[HSE06 hybrid DFT] Co5NiAg2 in Cm, Pt atom occupying an Ag lattice site (Pt_Ag) (next to 2 Ag and 11 Co), 1/6 substitution (remark: doubtful: the cells may be in different spin or electronic states, so their differences needn't come from the stated change): density of states within about 0.4 eV of the Fermi level = 0.270 states/eV per atom, spin polarisation near the Fermi level = -24.98 %, net spin moment of the cell = 32.52 μB, largest spin moment on one atom = 2.152 μB
[r2SCAN meta-GGA] IrPtSi in F-43m, neutral interstitial Si (Si_i), 48 atoms/cell: density of states within about 0.4 eV of the Fermi level = 0.229 states/eV per atom
[EV93] TiMo5Ge2 in P-4m2, neutral Mo vacancy defect (Vac_Mo) (next to 4 Ge, 8 Mo and 2 Ti), 32 atoms/cell: density of states within about 0.4 eV of the Fermi level = 0.578 states/eV per atom
[HSE06 hybrid DFT] HfZrGa6 in P4/mmm: density of states within about 0.4 eV of the Fermi level = 0.342 states/eV per atom
[DFT (PBEsol)] A15 Nb3Au, In atom occupying an Au lattice site (In_Au), 1/8 substitution: density of states within about 0.4 eV of the Fermi level = 1.147 states/eV per atom
[r2SCAN meta-GGA] Pd6AuSb2 in C2/m, neutral Pd vacancy defect (Vac_Pd) (next to 1 Au, 8 Pd and 3 Sb), 36 atoms/cell: density of states within about 0.4 eV of the Fermi level = 0.432 states/eV per atom
[DFT (PBEsol)] TiHf5NbC7 in Cm: density of states within about 0.4 eV of the Fermi level = 0.205 states/eV per atom
[optB86b-vdW] Ti4Rh3 in R-3: density of states within about 0.4 eV of the Fermi level = 1.109 states/eV per atom
[HSE06 hybrid DFT] L10 PtMn (remark: doubtful: the run may have ended in a false, metastable or unconverged electronic or spin state): density of states within about 0.4 eV of the Fermi level = 0.283 states/eV per atom, largest spin moment on one atom = 4.258 μB; vs measured: ordered moment 4.3 μB (powder, for Mn, 295 K, neutron diffraction)
[DFT-LDA] InSbTe3 in P2/m: density of states within about 0.4 eV of the Fermi level = 0.403 states/eV per atom
[OFR2] CoAl5 in I4/mcm, neutral Co on the Al site (Co_Al) (9-fold site), 24 atoms/cell: density of states within about 0.4 eV of the Fermi level = 0.411 states/eV per atom
[optPBE-vdW] hexagonal vanadium diboride: density of states within about 0.4 eV of the Fermi level = 0.426 states/eV per atom
[r2SCAN meta-GGA] CV2 in P-3m1, Sn atom occupying a vanadium lattice site (Sn_V), 5.56% Sn substitution (remark: doubtful: the average over energy may be far from the value at the Fermi level itself, and can even change the other way): density of states within about 0.4 eV of the Fermi level = 0.521 states/eV per atom
[DFT (PBEsol)] Yb2Au3Sn2 in C2/m, neutral Yb vacancy defect (Vac_Yb) (next to 7 Au, 6 Sn and 1 Yb), 42 atoms/cell (remark: doubtful: the average over energy may be far from the value at the Fermi level itself, and can even change the other way): density of states within about 0.4 eV of the Fermi level = 3.754 states/eV per atom
[r2SCAN meta-GGA] MoPAs in C2/m, neutral Mo on the As site (Mo_As), 36 atoms/cell: density of states within about 0.4 eV of the Fermi level = 0.380 states/eV per atom
[DFT (PBEsol)] Hf3TiC2N2 in P4/mmm, neutral Ti vacancy defect (Vac_Ti), 32 atoms/cell: density of states within about 0.4 eV of the Fermi level = 0.222 states/eV per atom
[r2SCAN+SOC] Cu3AsS4 in P-43m: density of states within about 0.4 eV of the Fermi level = 0.362 states/eV per atom
[vdW-DF2] Pb2Si2GeC3 in Amm2: density of states within about 0.4 eV of the Fermi level = 0.393 states/eV per atom
[rev-vdW-DF2] Ta2NbWSe8 in Pmm2, P substituting for Se (next to 1 Ta and 2 W), 1 in 16: density of states within about 0.4 eV of the Fermi level = 0.563 states/eV per atom
[r2SCAN+SOC] Hf4CuGaC2 in P-6m2, neutral Hf vacancy defect (Vac_Hf) (site 1 of 2), 32 atoms/cell: density of states within about 0.4 eV of the Fermi level = 0.515 states/eV per atom
[LAK] Sc4PdIn3 in P4/mmm, W atom occupying a Sc lattice site (W_Sc) (12-fold site), 25% W substitution: density of states within about 0.4 eV of the Fermi level = 0.893 states/eV per atom
[N12] Pt7Cu in Fm-3m: density of states within about 0.4 eV of the Fermi level = 1.170 states/eV per atom
[HSE06 hybrid DFT] Nb2TiSnS4Se4 in C2/m: density of states within about 0.4 eV of the Fermi level = 0.294 states/eV per atom
[r2SCAN meta-GGA] Zr4Zn2In5 in P2/m: density of states within about 0.4 eV of the Fermi level = 0.396 states/eV per atom